MnSe (space group #194) / WC / maximum spin magnetic moment on a single atom: 3.917 μB
alpha-Sn (space group #227) / DFT (LDA) / ν_H: 0.247 / Vickers hardness H_V from an empirical formula: 4.199 GPa / longitudinal wave velocity of the polycrystalline aggregate: 3.720 km/s / polycrystalline shear wave velocity: 2.156 km/s / Debye characteristic temperature from elastic data: 222.2 K [experimental value: Debye temperature = 210 K (gray, calorimetric, low-temperature limit); Sn (I41/amd): Poisson's ratio = 0.33 (293 K, annealed), Vickers hardness = 0.05 GPa, longitudinal speed of sound = 3.32 km/s (293 K, isotropic solid), transverse speed of sound = 1.61 km/s]
YGaO3 (space group #161) / DFT-r2SCAN / atomic volume: 11.2 Å^3/atom
Mg5ZnSe6 (space group #65) / r2SCANh / calculated minimum vertical band gap: 1.883 eV
SnGe2SiO8 (space group #143) / DFT-PBE / atomic volume: 18.9 Å^3/atom
Mg2CdZnO4 (space group #6) / PBEsol+D3 (remark: doubtful: it includes the strain energy of another functional's geometry) / formation energy per atom: -1.96 eV/atom
CsAu3O2 (space group P-3m1), -2.25% biaxial strain in the (10-10) plane / TPSS / reciprocal of the direction-averaged inverse hole effective mass: 0.578 m0
LuFe2O4 (space group #166), alternating spin-up and spin-down (10-10) planes / DFT-PBE (remark: doubtful: so small a gap may close between the k-points) / calculated band gap: 0.05 eV [experimental value: LuFe2O4 (R-3m): band gap = 0.5 eV (optical spectroscopy)]
ordered Hf0.5Zr0.5Mo2 (space group #216) / PET-OMat-S (machine-learned potential) / atomic volume: 18.2 Å^3/atom
ordered Ga0.75Al0.25Sb (space group #38), -1% axial strain in the [010] direction / PET-MAD-S 1.6 (machine-learned potential) / total energy per atom referenced to zero strain: 0.637 meV/atom / tension-positive uniaxial stress: -0.728 GPa
Ba2ZrSnO6 (space group #123), -2% axial strain in the [001] direction / rigid-ion Morse (force field) / atomic volume: 14.3 Å^3/atom
VSi (space group #65) / MACE-MPA-0 (machine-learned potential) (remark: without LO-TO splitting) / highest Γ-point phonon frequency: 347 cm-1
HfTa2Ge6 (space group #21) / DFT-r2SCAN / electronic DOS in a window of about ±0.2 eV centered on the Fermi energy: 0.236 states/eV per atom
ordered Cd0.5Mg0.5Te (space group #156), biaxially strained by -0.8% in the (0001) plane / DFT-PBEsol / atomic volume: 33.5 Å^3/atom
MoReS2Se2 (space group #8), -0.8% axial strain in the [010] direction / PBE+D3(BJ) / electronic DOS in a window of about ±0.4 eV centered on the Fermi energy: 0.390 states/eV per atom / total energy per atom referenced to zero strain: 0.499 meV/atom / tension-positive uniaxial stress: -1.216 GPa
Co3Pt2Cu3 (space group #99), biaxially strained by -3% in the (001) plane / DFT (LDA) / total magnetic moment per atom: 0.66 μ_B/atom
AgAlTe2 (space group #156) / SevenNet-0 (machine-learned potential) (remark: without LO-TO splitting) / highest Γ-point phonon frequency: 304 cm-1
2H-CuInO2 (space group P63/mmc), +1.6% biaxial strain in the (11-20) plane / DFT-PBE / total energy per atom referenced to zero strain: 5.231 meV/atom / mean in-plane stress σ_∥ (positive = tensile): 3.810 GPa
In4Ga4P5As3 (space group #8) / SevenNet-l3i5 (machine-learned potential) / compression modulus: 59 GPa
Cs-I / optB88-vdW / compression modulus: 6 GPa [experimental value: bulk modulus = 2 GPa (298 K, isothermal)]
LaNi2Sn2 (space group #139) / DFT-PBE / atomic volume: 21.2 Å^3/atom
TiGeO4 (space group #65) / rigid-ion Morse (force field) / lowest ω_opt(Γ) (< 0 if imaginary): 223.8 cm-1
In3Cu5O4 (space group #8), under an applied pressure of 4.5 GPa / DFT-PBE (remark: doubtful) / electronic DOS in a window of about ±0.4 eV centered on the Fermi energy: 0.185 states/eV per atom
RbGeI3 (space group Pm-3m) / HSE06@PBE / calculated minimum vertical band gap: 0.838 eV